ScNbCo2Sb2 (Pmn21), (100) surface, 10.5 Å film by DFT-HSE06 => E_vac − E_VBM 4.3 eV
inverse Heusler Fe2NiGa, Ga_Ni⁰, 32-atom cell, chemical potentials of the pure elements by DFT (LDA) (remark: doubtful: it includes the strain energy of another functional's geometry) => E_form 0.6 eV
NbWMoS6 (P3m1, No. 156), Sb_S (site 1 of 6), 1/24 substitution by GFN1-xTB (tight binding) (remark: doubtful: it relaxed to a cell whose proportions differ from the given one's by over 8%) => density of states N(E) averaged over approximately EF ± 0.4 eV 0.433 states/eV per atom
MgPd3P (P2_1/m, No. 11) by DFT-PBEsol => lowest q = 0 optical phonon frequency ν_opt (minus sign if imaginary) 64.97 cm-1
MgCd5Te6 (P-4m2), Sb substituting for Te (site 1 of 3), 1 in 12 by BLYP (remark: doubtful: it includes the strain energy of another functional's geometry) => substitution energy E_sub 1.5 eV
SrS2 (C2/c, No. 15), (010) surface, t_film = 6.7 Å by DFT-HSE06 => calculated band gap 2.2 eV; vs measured: SrS2 (C2/c): band gap = 2.47 eV (nanostructure, diffuse reflectance)
SrNiCu2 (R-3m, No. 166), (11-20) surface, t_film = 6.2 Å by DFT-r2SCAN => work function Φ 3.5 eV
HfTaNbC3 (P4mm, No. 99), W_Ta (site 2 of 2), 1/8 substitution by r2SCAN+D3(BJ)+SOC (remark: doubtful: it includes the strain energy of another functional's geometry) => substitution energy E_sub 2.0 eV
TiGeO4 (P21212) by DFT-HSE06 => length of lattice vector a 4.436 Å, unit cell dimension b 4.807 Å, unit-cell edge length c 5.409 Å
Bi2AsSe (R-3m, No. 166) by HISS => calculated band gap 0.0 eV
Sr2Zr3O8 (C2/m, No. 12), (110) surface, t_film = 16.9 Å by MACE-MPA-0+D3(BJ) (machine-learned potential) => surface energy σ 1.1 J m-2
Zr5Pb3 (P6_3/mcm, No. 193), Mg_Pb, 1/12 substitution by DFT-r2SCAN => density of states N(E) averaged over approximately EF ± 0.4 eV 0.641 states/eV per atom
hexagonal CsVCl3 (P6_3/mmc, No. 194) by mBEEF (remark: not the ground state) => maximum atom-resolved spin moment 2.685 μB; vs measured: ordered moment = 1.97 μB (CsNiCl3 type, for V)
BaMg2AgGa (I4mm, No. 107), (100) surface, t_film = 7.0 Å by DFT-r2SCAN (remark: doubtful) => density of states N(E) averaged over approximately EF ± 0.2 eV 0.656 states/eV per atom
U2Fe2Sn (P4/mbm, No. 127), In_Sn, 25% In doping by LDA+SOC (remark: doubtful: the average over energy may be far from the value at the Fermi level itself, and can even change the other way) => density of states N(E) averaged over approximately EF ± 0.4 eV 1.589 states/eV per atom
Hf2VZn (P4/mmm, No. 123) by DFT-PBEsol => density of states N(E) averaged over approximately EF ± 0.2 eV 1.364 states/eV per atom, average electron speed at the Fermi level 2.635 10⁵ m/s
Sr6N2OF3 (C2/m, No. 12), Cu_i⁰, 36-site supercell by DFT-HSE06 (remark: doubtful: the average over energy may be far from the value at the Fermi level itself, and can even change the other way) => density of states N(E) averaged over approximately EF ± 0.4 eV 0.070 states/eV per atom
RbMgSb (P4/nmm, No. 129), (100) surface, t_film = 12.1 Å by DFT (LDA) => E_vac − E_VBM 3.7 eV
BaMgAu2Zn2 (P-3m1, No. 164) by PET-OMAD-S (machine-learned potential) (remark: without LO-TO splitting) => highest phonon wavenumber at q = 0 (without LO–TO splitting) 215 cm-1
ZrTiSnS6 (P3m1, No. 156), H_i⁰, 36-atom cell, chemical potentials of the pure elements by HSE06+D3(BJ) (remark: doubtful: it includes the strain energy of another functional's geometry) => E_form 1.7 eV
NbAu2Zn3 (P4/mmm, No. 123), N_i⁰, 24-atom cell, chemical potentials of the pure elements by r2SCAN+SOC => E_form -0.5 eV
TaIrCoAl (P4mm, No. 99), Al_Ta⁰, 32-site supercell by r2SCAN+rVV10 => density of states N(E) averaged over approximately EF ± 0.4 eV 0.581 states/eV per atom
CaMg2Rh (Cmcm, No. 63), Rh_Mg⁰, 32-atom cell, chemical potentials of the pure elements by PET-OMat-S (machine-learned potential) => E_form 0.4 eV
Pt2Ag3 (I4/mmm) by DFT-r2SCAN => density of states N(E) averaged over approximately EF ± 0.2 eV 0.403 states/eV per atom